DFT results

MACE-MPA-0 (machine-learned potential) run on Ba10LaEu in I4/mmm, no. 139 finished: G_VRH = 5.24 GPa, E_Hill = 13.85 GPa, elastic tensor component C11 = 22.50 GPa, elastic tensor component C12 = 4.30 GPa, elastic tensor component C13 = 12.02 GPa, elastic tensor component C33 = 15.17 GPa
GFN1-xTB (tight binding) run on boron nitride in P-6m2, no. 187, -1.5% uniaxial strain along [1-100] finished: theoretical smallest valence-to-conduction band gap at the same k-point = 4.009 eV; vs measured: BN (hexagonal (layered), P63/mmc): smallest direct gap = 6.42 eV (film, 300 K, photocurrent excitation spectroscopy)
PBEsol run on TiTaMoAl in Pmmm, no. 47 (remark: doubtful: it relaxed to a cell whose proportions differ from the given one's by over 8%) finished: formation enthalpy = -0.19 eV atom⁻¹
PBEsol run on wurtzite cadmium selenide in P63mc, no. 186 finished: average lattice thermal conductivity at 300 K = 7.621 W/mK, phonon thermal conductivity κph in the plane normal to c at 300 K = 7.312 W/mK, lattice thermal conductivity parallel to c (300 K) = 8.239 W/mK, isotopically pure lattice thermal conductivity κ_pure at 300 K, averaged over x, y and z = 7.824 W/mK; vs measured: thermal conductivity = 0.09 W/(cm K), or 9 W/(m K) (wurtzite, 300 K), thermal conductivity = 6.2 W/(m K) (hexagonal, point group 6mm, single crystal, in the basal plane, 293 K), thermal conductivity = 6.9 W/(m K) (hexagonal, single crystal, along c)
SOGGA run on ZnWSe4 in C2/c, no. 15, at 3 GPa finished: theoretical energy band gap = 0.00 eV
PET-OMAD-S (machine-learned potential) run on ordered Mg0.5Cd0.5O in R-3m, no. 166, +2.4% biaxial strain in the (0001) plane finished: strain energy Es = 9.806 meV/atom, mean in-plane stress σ∥ (positive = tensile) = 5.568 GPa
PET-OMat-S (machine-learned potential) run on MgAg2SnS4 in I-4, no. 82 finished: bulk modulus B0 = 51 GPa
r2SCAN+SOC run on KNaTiF6 in P312, no. 149 finished: average volume per atom = 16.4 Å3/atom
PBEsol+D3 run on I2BrF in C2/m, no. 12 (remark: doubtful: it relaxed to a cell whose proportions differ from the given one's by over 8%) finished: formation enthalpy = -0.99 eV atom⁻¹
LDA run on chalcopyrite CuBS2, +2% biaxial strain in the (110) plane finished: strain energy Es = 9.029 meV/atom, mean in-plane stress σ∥ (positive = tensile) = 5.368 GPa
HISS+SOC run on ordered TaSi0.5Ge1.5 in Cm, no. 8, on the lattice of Mo2SiGe3 finished: theoretical energy band gap = 0.00 eV; vs measured: unstrained TaSi0.5Ge1.5 (alloy): band gap = 0 eV (metallic, no gap)
PBEsol run on Ta3V2W in Cmmm, no. 65, on the lattice of Ta3Nb2W (remark: without LO-TO splitting) finished: highest phonon wavenumber at q = 0 (without LO–TO splitting) = 212 cm-1